DFT results

crystal, space group, system, theory, volume [A^3/atom], expt.
GaScIn2N4, Cm, under biaxial strain of -2% in the (100) plane, r²SCAN, 11.2, -
CO2, Pa-3, at 2 GPa, r²SCAN+D3(BJ), 12.3, "CO2 (Pa-3) at ambient pressure: volume = 14.82 Å³/atom (150 K, diffraction)"
NiAgCu2, I-4m2, -, WC, 12.5, -
BiTaS4, I4_1/a, -, r²SCAN, 24.0, -
TaTiGeSi3, C2, -, PET-OMat-S (machine-learned potential), 14.9, -
InAl5P4As2, P3m1, -, HSE, 22.1, -
Hf3ZrS2, P-3m1, -, PET-OMat-S (machine-learned potential), 19.6, -
Ca2Mg2AsSe2Cl, Imm2, -, HSE03, 23.7, -
Ga2SSe2, I4_1md, -, SevenNet-l3i5 (machine-learned potential), 28.8, -
Al4CO4 (aluminum tetraoxycarbide), Cmc2_1, +1% [010] uniaxial strain, PET-MAD-S 1.6 (machine-learned potential), 12.4, unstrained Al4CO4 (Cmc21): volume = 12.46 Å³/atom (diffraction)
CdHg2ZnTe4, Amm2, -, Stillinger-Weber (force field), 32.4, -
GaAlNP, P3m1, +4.5% uniaxial strain along [0001], MACE-MPA-0+D3(BJ) (machine-learned potential), 15.6, -
K2SrZn2S4, C2/m, -, HSE, 26.0, -
TiIr, Cmmm, -, HSE, 14.7, TiIr (P4/mmm): volume = 14.74 Å³/atom (diffraction)
TaNb, Fd-3m, -, r²SCAN+rVV10, 17.9, -
Sc2PbTiO6, R3, under biaxial strain of +3.6% in the (0001) plane, r²SCAN, 13.0, -